monoclinic manganese metavanadate, gap: HSE06, wavelength: 589, thickness: 500 | r2SCAN+U with independent particles and HSE06's gap, where absorption reaches 1 per μm (remark: by direct transitions alone, 0.17 eV above the indirect gap) | absorption onset (α = 1 μm⁻¹) 2.36 eV
TmCoAl intermetallic (Cmcm, No. 63) | r²SCAN | theoretical density 8.29 g/cm³ | formation energy ΔE<sub>cp</sub> relative to the most competing phases 36 meV/atom | D(E<sub>F</sub>) 0.52 per eV per atom
In2HfI6 (P21/c) | r2SCAN+rVV10 | magnetic moment 0.00 μB/atom
Rb2MnCl6 (P-3m1) | GGA-PBE | magnetic moment 0.00 μB/atom
Li2LaPd2 (I4/mmm) | r2SCAN+rVV10 | magnetic moment 0.00 μB/atom
Ag<sub>3</sub>HgCl<sub>6</sub> (silver mercury chloride) (P2<sub>1</sub>/c, No. 14) | r2SCAN+rVV10 | magnetic moment 0.00 μB/atom
K3P7 (P31m) | HSE06 | calculated E<sub>g</sub>^dir 2.33 eV
BaCa(CO3)2 (C2) | r²SCAN | theoretical density 3.47 g/cm³ | formation energy ΔE<sub>cp</sub> relative to the most competing phases 60 meV/atom | cohesive energy per atom 6.02 eV per atom [experimental value: BaCa(CO3)2 (barytocalcite, P21/m): density = 3.66 g/cm³]
Cu2ZnSnSe4 (I-42m) | r2SCAN+rVV10 | average volume per atom 22.8 Å^3/atom [experimental value: volume = 22.93 Å³/atom (diffraction)]
Sr<sub>3</sub>Co<sub>2</sub>Rh<sub>4</sub>Si<sub>6</sub> (strontium cobalt rhodium silicide) (I-4m2, No. 119) | r²SCAN | magnetic moment 0.00 μB/atom
Li3Co2RuO6 (C2/m) | r2SCAN+U | calculated E<sub>g</sub>^dir 0.90 eV
calcium scandate (Fd-3m, No. 227) | GGA-PBE | theoretical density 3.40 g/cm³ | formation energy ΔE<sub>cp</sub> relative to the most competing phases -8 meV/atom | cohesive energy per atom 6.62 eV per atom [experimental value: CaSc2O4 (Pnma): density = 3.89 g/cm³]